DFT results

Calculations on In3SeF7 in #156 with HISS yield a calculated band gap Eg of 4.57 eV.

Calculations on a Mg-for-Al substitution (site 1 of 4) in InAl4P2As3 in #44 (1 in 12) with r²SCAN yield a substitutional energy of 0.92 eV.

Calculations on Sc4As3Te in #194 with r2SCAN+rVV10 yield a density of states within about 0.4 eV of the Fermi energy of 0.303 states/eV per atom.

Calculations on a neutral Mg-on-Sn antisite defect (site 1 of 2) in MgSn2ZnO4 in #6 (32-atom cell) with HSE06+D3(BJ) yield a calculated widest band gap in the vicinity of the Fermi level of 2.574 eV and a calculated energy separation between the highest filled and lowest empty states of 2.574 eV.

With GW (G0W0@r2SCAN), we obtain for Rb2TlFeO4 in #82 (remark: not the ground state) a calculated band gap Eg of 1.52 eV.

Experimentally, WSi2 (I4/mmm) has a volume of 13.48 Å³/atom (diffraction). Calculations on hexagonal WSi2 in P6222 with optB88-vdW yield a volume per atom of 13.8 Å3/atom.

Calculations on VW4Si10 in Fmmm with PET-OMat-S (machine-learned potential) (remark: without LO-TO splitting) yield a top zone-centre optical mode of 433 1/cm.

Calculations on Zr3Pd3NiAs4 in #6 with HSE yield a density of states within about 0.4 eV of the Fermi energy of 0.165 states/eV per atom.

With HSE, we obtain for a neutral Si vacancy (site 10 of 12) in Si6C in R3m (42-atom cell) a density of states within about 0.4 eV of the Fermi energy of 0.147 states/eV per atom.

With r²SCAN, we obtain for a neutral vacancy on the Te sublattice in HgCdSTe in #160 (28-atom cell) an average outward breathing displacement of the defect's nearest neighbours of -0.455 angstrom and a maximum host-atom displacement of 2.741 angstrom.

Calculations on Hf4SSe6Te in #8 with HSE06+D3(BJ) yield a calculated widest band gap in the vicinity of the Fermi level of 0.755 eV and a calculated energy separation between the highest filled and lowest empty states of 0.755 eV.

Calculations on a neutral N interstitial defect in TaMo in #99 (24-atom cell, Ta-rich) with r2SCAN+SOC (remark: doubtful: it includes the strain energy of another functional's geometry) yield a defect formation enthalpy ΔHf of -2.04 eV.